Calculated properties

formula, space group, case, method, remark, result, experimental value
rock-salt rubidium hydride, -, -2% biaxial strain in the (001) plane, LDA, -, reciprocal of the direction-averaged inverse hole effective mass 0.722 m₀; E(ε) − E(0) 2.662 meV per atom; mean in-plane normal stress in the tension-positive convention -0.912 GPa, -
MnFe2Pt4Ni5, P4mm, +3% uniaxial strain along [001], PBE, -, magnetic moment 1.2 μB per atom, -
InSbO2, "R-3m, #166", -, PBEsol, -, V/N 16 Å^3/atom, -
Li2Sn2C3, "R3m, #160", at 2 GPa, PBEsol, -, V/N 14 Å^3/atom, -
PbPtSe4, -, 2D form, r²SCAN, -, electron affinity 5.4 eV, -
molybdenum diselenide (MoSe2), -, 2D form, r²SCAN, -, CBM effective mass 0.54 m₀, -
In5AlSbPAs4, "Pm, #6", -, PET-OMat-S (machine-learned potential), -, V/N 29 Å^3/atom, -
CuAu-ordered GaAlAs2, P-4m2, -1% uniaxial strain along [001], LDA, -, unit-cell parameter a 3.996 Å; lattice constant c 5.568 Å; density ρ 4.605 g/cc; average nearest-neighbor distance ⟨dNN⟩ 2.434 Å; min. Al–1NN distance 2.436 Å; maximum first-shell Al–neighbour separation r_max 2.436 Å, -
GaAlAsP, Cm, -1.5% uniaxial strain along [100], LAK, -, calculated minimum direct energy gap 2.446 eV, -
Co2Ni3Si10, "I4/mmm, #139", -, PBEsol, -, c33 242.6 GPa; c44 107.0 GPa, -
Au2CuInSn4, "P2/m, #10", +1.5% uniaxial strain along [100], r²SCAN, -, maximum first-shell In–neighbour separation r_max 3.216 Å; strain averaged over the two transverse directions -0.518 %, -
Ba2TiZrO6, "P4/mmm, #123", at 3 GPa, PBEsol, -, volumetric strain -1.699 %, -
2H-gold, -, "+1% biaxial strain in the (11-20) plane, other dimensions held", optB88-vdW, without LO-TO splitting, ω_max(Γ) 141 cm-1, -
clinopyroxene CaCoSi2O6, -, "+2% uniaxial strain along [010], other dimensions held", rigid-ion Morse (force field), -, "E(ε) − E(0) 2.157 meV per atom; σ (uniaxial, tension positive) 2.997 GPa", -
InBN2, "Cm, #8", "+3% uniaxial strain along [010], other dimensions held", MACE-MPA-0 (machine-learned potential), -, "E(ε) − E(0) 14.80 meV per atom; σ (uniaxial, tension positive) 12.87 GPa", -
Zn2PbAs, "Pm, #6", -, PBE, -, V/N 22 Å^3/atom, -
molybdenum ditelluride (MoTe2), -, 2D form, HSE06, -, calculated minimum direct energy gap 1.551 eV, -
VWO5, "I4mm, #107", at 3 GPa, SevenNet-l3i5 (machine-learned potential), -, V/N 17 Å^3/atom, -
alpha-CsSnI3, Pm-3m, -0.8% uniaxial strain along [001], HSE06, -, calculated energy gap 0.8 eV, -
GeTiO4, "P21, #4", -, PBEsol, -, heat of formation -2.4 eV atom⁻¹, -
Sr3V2TlO8, "Aem2, #39", -, r²SCAN, -, magnetic moment 0.0 μB per atom, -
GaSe, I4/mcm, +2.4% uniaxial strain along [110], LDA, -, V/N 22 Å^3/atom, unstrained GaSe (P63/mmc): volume = 24.13 Å³/atom (diffraction)
MgBeS4, "P21/c, #14", -, PBE, -, calculated minimum direct energy gap 2.107 eV, -
La2YAl3O9, "P-3m1, #164", -, AM05, -, average high-frequency dielectric constant 4.778; long-wavelength refractive index n∞ averaged over polarisation directions 2.186; birefringence (ne − no) -0.003, -